Computed values

formula	symmetry	system	expt.	theory	remark	result
trigonal VSeTe	#164	-	-	PBE+D3(BJ)	-	maximum local spin moment 0.858 Bohr magnetons
cubic Ba₂SrIrO₆	#225	-3% strain along [001], no Poisson relaxation	-	DFT-PBEsol	not the ground state	maximum local spin moment 0.000 Bohr magnetons; ΔE vs. the undeformed cell 12.51 meV/atom; σ (uniaxial, tension positive) -8.829 GPa
BaPb3V4O12	R-3	-	-	DFT-r2SCAN	-	maximum local spin moment 0.960 Bohr magnetons
rutile MnF2	P42/mnm	+3.6% biaxial strain in the (001) plane, other dimensions held	unstrained MnF2 (rutile, P42/mnm): ordered moment 5.04 μB (single crystal, for Mn, high-energy nonresonant magnetic x-ray diffraction)	DFT-PBEsol	not the ground state	maximum local spin moment 4.486 Bohr magnetons; ΔE vs. the undeformed cell 16.75 meV/atom; ⟨σ_∥⟩ (tension positive) 5.443 GPa